With PBEsol0, we obtain for CuInTe2 [I-42d] a computed band-gap energy of 1.13 eV. Measurements on it find a band gap of 1.0 eV.
Calculations on AgCl [P63mc] with DFT-PBEsol yield a mean atomic volume of 25.5 Å^3/atom. Experiment gives AgCl (Fm-3m) a volume of 21.33 Å³/atom (diffraction).
Calculations on alpha-Zr (2 GPa) with EAM (force field) (remark: without LO-TO splitting) yield a highest Γ-point phonon frequency of 183 cm^-1.
With DFT-r2SCAN, we obtain for TaVC2 [P-3m1] an electron-phonon resistivity at 300 K of 30.9 μΩ·cm.
With PBE+D3(BJ), we obtain for MgLi2O2 [P-3m1] a Debye characteristic temperature from elastic data of 933.1 K.
With DFT-PBEsol, we obtain for RuIrAgCu [P3m1] a N(E) within ~0.2 eV of EF of 0.746 states/eV per atom, an avg. Fermi velocity vF of 4.730 10⁵ m/s, an arithmetic mean of the Voigt and Reuss shear moduli of 89.18 GPa, an isotropic Young's modulus in the Voigt–Reuss–Hill (VRH) scheme of 235.7 GPa, a single-crystal elastic constant C11 of 423.8 GPa and a single-crystal elastic constant C12 of 164.5 GPa.
Calculations on NaIn2 [P63/mmc] with DFT (LDA) yield a N(E) within ~0.2 eV of EF of 0.306 states/eV per atom.
With DFT-PBEsol, we obtain for KNaTe [P4/nmm] a mean atomic volume of 33.9 Å^3/atom. In experiments on KNaTe (Pnma), the volume is 33.78 Å³/atom (diffraction).
Calculations on GaScAl2N4 [R-3m] with DFT-PBEsol yield a density of 5.010 g/cc, an average nearest-neighbor distance of 2.082 angstrom, an a of 2.979 angstrom, a c of 29.06 angstrom and an avg. NN distance at the Ga site (6 neighbors) of 2.120 angstrom.
Calculations on InAl2N3 [P3m1] (+3% biaxial strain in the (0001) plane) with PET-MAD-S 1.6 (machine-learned potential) yield a strain energy per atom of 25.47 meV/atom and an average in-plane stress (tensile positive) of 10.78 GPa.
Calculations on InCuS2 [P3m1] with PET-OMAD-S (machine-learned potential) yield an E_f of -0.43 eV atom⁻¹. Measurements on InCuS2 (I-42d) find a formation enthalpy of -221.7 kJ/mol.
Calculations on AgBiS2 [R-3m] with DFT-PBEsol yield an E_f of -0.26 eV atom⁻¹. As measured, AgBiS2 (phase not stated) has a formation enthalpy of -118.6 kJ/mol (298 K, EMF).